We ran HSE06 on Ba2BiAsO6 in Fm-3m and found that its cell volume per atom is 14.4 A^3/atom.

When BaSr2Ti3O9 in P4/mmm (ε_biax = +1% in the (100) plane) is calculated with rigid-ion Morse (force field), the cell volume per atom is 12.4 A^3/atom.

When CaAg2S2 in P-3m1 (at 10 GPa) is calculated with r²SCAN, the cell volume per atom is 18.5 A^3/atom.

When YHfZr6Cu4 in I4mm is calculated with PBEsol, the cell volume per atom is 19.1 A^3/atom.

When Pt2Ni3Si4 in P3m1 is calculated with PET-OMat-S (machine-learned potential), the cell volume per atom is 14.2 A^3/atom.

When Cu3Fe2Co in Pm is calculated with EAM (force field), the cell volume per atom is 12.0 A^3/atom.

When Mg2MnWO6 in P2_1/c is calculated with PBEsol, the cell volume per atom is 10.4 A^3/atom.

When VTe2 (C2/m) is measured, the volume is 24.47 Å³/atom (diffraction). When VTe2 in Pnnm is calculated with PBEsol (remark: not the ground state), the cell volume per atom is 22.8 A^3/atom.

We ran PBEsol on Pd6Te in R-3m and found that its cell volume per atom is 15.5 A^3/atom.

As measured, AlSb (F-43m) at ambient pressure has a volume of 28.86 Å³/atom (diffraction). We ran LDA on AlSb in R-3m (at 6 GPa) and found that its cell volume per atom is 20.4 A^3/atom.

We ran r²SCAN on Zr5MnSb3 in P6_3/mcm (ferromagnetic configuration) and found that its cell volume per atom is 21.1 A^3/atom.

We ran TPSS on Pd2MnGa in Fm-3m and found that its cell volume per atom is 14.5 A^3/atom.